When Bi₂Cs₃I₆Cl₃ (space group No. 164) is calculated with BEEF-vdW, the a-axis length is 8.526 Å and the cell length c is 10.404 Å. Measurements on Bi2Cs3I6Cl3 (P-3m1) find a = 8.244, c = 10.034 Å (trigonal layered <111> halide perovskite, 300 K, synchrotron powder XRD refinement).
We ran BLYP on C14 Al₂Hf and found that its a-axis length is 5.296 Å and its cell length c is 8.792 Å. Measurements on Al2Hf (P63/mmc) find a = 5.241, c = 8.674 Å (powder X-ray diffraction).
We ran AM05 on B2 TiRu (space group Pm-3m) and found that its a-axis length is 3.042 Å. Measurements on it find a = 3.067 Å (B2).
When cubic ScF₃ is calculated with rVV10, the a-axis length is 4.062 Å. In experiments on it, a = 4.013 Å (300 K, diffraction).
When spinel Cr₂HgS₄ is calculated with HSEsol, the a-axis length is 10.181 Å. Measurements on it find a = 10.237 Å (spinel).
When MoLi₂O₄ (space group No. 148) is calculated with BLYP, the a-axis length is 14.619 Å and the cell length c is 9.742 Å. In the lab, it shows a = 14.318, c = 9.576 Å (150 K, diffraction).
We ran BLYP on Au₂Ho (space group No. 139) and found that its a-axis length is 3.829 Å and its cell length c is 9.151 Å. In the lab, it shows a = 3.675 Å (C11 type).
When Pb2MnO4 (space group P-421c) is calculated with revPBE+D3, the a-axis length is 12.839 Å and the cell length c is 5.167 Å. Experimentally, it has a = 12.773, c = 5.142 Å (diffraction).